First-principles data

- ScBAlN₃ [P3m1, #156]: GGA-PBE calculated energy band gap 2.68 eV
- Sc3Al5N8 [Cm]: GGA-PBE hole effective mass mh* harmonically averaged over directions 2.646 m₀
- wurtzite SnC, +0.75% biaxial strain in the (0001) plane: optB88-vdW cell volume per atom 17.2 Å^3/atom
- YInN2 [P4/mmm]: PET-OMAD-S (machine-learned potential) lowest optical-branch frequency at the BZ center (negative for an imaginary mode) 118.0 cm^-1
- ZrTaSiGe [Pmm2], at 8 GPa: GGA-PBE cell parameter a 3.716 angstrom, b-axis length 7.598 angstrom, c-axis lattice parameter 4.704 angstrom, density 9.322 g/cc, mean nearest-neighbour distance 2.640 angstrom, distance from silicon to the closest atom in its first coordination shell 2.613 angstrom
- Rb₃Cl₂Br [P-6m2, #187]: PBE+D3 calculated lowest direct band-gap energy E_dir 4.228 eV
- Na₂Cu₂TeO₆ [C2/m, #12]: PBE0 calculated energy band gap 4.58 eV
- ordered Ba₀.₅Sr₀.₅Hf₀.₅Zr₀.₅O₃ [Pmmm, #47]: r²SCAN conduction-band effective mass 0.52 m₀
- Au₂In₆Bi [P-3m1, #164]: SevenNet-0 (machine-learned potential) bulk modulus B0 38 GPa
- GeBi₂S₂Te₂ [I-4m2, #119]: PET-MAD-S 1.6 (machine-learned potential) cell volume per atom 30.0 Å^3/atom
- tetragonal rutile SnO₂, at 6 GPa: SevenNet-0 (machine-learned potential) cell volume per atom 12.2 Å^3/atom; vs experiment: SnO2 (P42/mnm) at ambient pressure: volume = 11.91 Å³/atom (diffraction)
- Li [P63/mmc]: vdW-DF-C09 density of states within about 0.2 eV of the Fermi energy 0.486 states/eV per atom, Fermi-surface average of vF 7.718 10⁵ m/s
- TiV4Mo [F-43m], +0.8% uniaxial strain along [001]: GGA-PBEsol density of states within about 0.2 eV of the Fermi energy 1.351 states/eV per atom, E(ε) − E(0) 0.246 meV atom⁻¹, applied uniaxial stress (σ > 0 for tension) 0.875 GPa
- WReS₃Se, two-dimensional crystal, +3% uniaxial strain in its plane, at right angles to a shortest lattice vector: GGA-PBE in-plane transverse strain -0.731 %
- InB₂N₃ [P3m1, #156]: HSE calculated energy band gap 0.61 eV
- PbSi5N8 [R-3m], +4.5% biaxial strain in the (0001) plane: GGA-PBEsol out-of-plane strain ε⊥ for the (0001) orientation -1.691 %
- CoNiSi₄ [P4/mmm, #123], -0.75% uniaxial strain along [001]: AM05 cell volume per atom 12.5 Å^3/atom
- rhombohedral Al₄C₃, +3% biaxial strain in the (0001) plane: SCAN cell volume per atom 12.0 Å^3/atom; vs experiment: unstrained Al4C3 (R-3m): volume = 11.42 Å³/atom (diffraction)
- ordered Sc₀.₈₇₅Ga₀.₁₂₅N [R-3m, #166]: PET-OMat-S (machine-learned potential) cell volume per atom 11.3 Å^3/atom
- Ta₂V₃MoC₆ [P3m1, #156]: r²SCAN cell volume per atom 9.9 Å^3/atom
- Sn5MgO6 [P4mm], +1.6% biaxial strain in the (001) plane: r2SCAN+D3(BJ) hole effective mass mh* harmonically averaged over directions 1.482 m₀, E(ε) − E(0) 4.826 meV atom⁻¹, average in-plane normal stress (+ tensile, − compressive) 2.900 GPa
- InGaScN₃ [I4mm, #107]: SevenNet-0 (machine-learned potential) lowest optical-branch frequency at the BZ center (negative for an imaginary mode) -47.38 cm^-1
- Co₃NiB₂ [Fmm2, #42], +0.75% uniaxial strain along [010]: GGA-PBE net magnetization 0.45 Bohr magnetons per atom
- AuCuHgI₄ [P222, #16], on the lattice of AgCuHgI4: optB88-vdW+U hole effective mass mh* harmonically averaged over directions 0.364 m₀